Calculated properties

Task: estimate the MACE-MPA-0 (machine-learned potential) result for Zn$_5$V$_4$ (I4/mmm, #139) (+1.6% biaxial strain parallel to (001)).
Answer: volume per atom 14.1 Å^3/atom
In the lab, unstrained Zn5V4 (I4/mmm) shows a volume of 14.22 Å³/atom (diffraction).

Q: What does PBE+D3(BJ) give for B$_2$NP (Cmm2, #35)?
A: The formation energy per atom is -0.21 eV atom⁻¹.

Q: What does rev-vdW-DF2 give for AlBN$_2$ (P-3m1, #164) (at 8 gigapascals)?
A: The length of lattice vector a is 2.849 Å, the c is 11.91 Å, the crystal density is 2.610 g/cc, the ⟨d$_{NN}$⟩ is 1.645 Å and the ⟨d$_{NN}$⟩ (Al site, 3-fold coordination) is 1.645 Å.

Q: What does DFT (PBE) give for Si8C7Ge (Pm)?
A: The length of lattice vector a is 5.570 Å, the b lattice parameter is 3.156 Å, the c is 10.60 Å, the crystal density is 3.400 g/cc, the ⟨d$_{NN}$⟩ is 1.928 Å and the conventional-cell β is 90.07 deg.